Calculated properties

formula	symmetry	system	lab value	theory	result
Sc5Pt4Zn	P4/mmm	-	-	HSE06	mean density of states in a window of roughly ±0.2 eV centred on E_F 0.378 states/eV per atom
trigonal Mo3Ti3Ge2Si	P31m, #157	neutral v_Mo, 27-atom cell, from the pure elements	-	SevenNet-0 (machine-learned potential)	energy of formation 1.2 eV
metacinnabar (HgS)	-	-	HgS (F-43m): optical gap 0.54 eV (film, absorption edge from transmission and reflection)	HSE06	computed maximum bandgap in the neighbourhood of the Fermi energy 0.376 eV; computed energy gap between occupied and unoccupied states 0.376 eV
Sc10Ge3Te3	P-62m	-	-	AM05	mean density of states in a window of roughly ±0.4 eV centred on E_F 0.822 states/eV per atom
tetragonal HfGeO4	I41/amd, #141	-	HfGeO4 (I41/a): bulk modulus 242 GPa (high-pressure angle-dispersive powder X-ray diffraction)	MACE-MPA-0 (machine-learned potential)	bulk modulus B 199 GPa
monoclinic Pt2Rh3Ir2	C2/m, #12	-	-	HSE12s	mean atomic volume 14 A^3/atom
monoclinic PbAl15Cu8Ca2	C2, #5	-	-	HSE06	mean density of states in a window of roughly ±0.4 eV centred on E_F 0.206 states/eV per atom
LuIrSn	P-62m	-	-	PBEsol	computed E_g 0.0 eV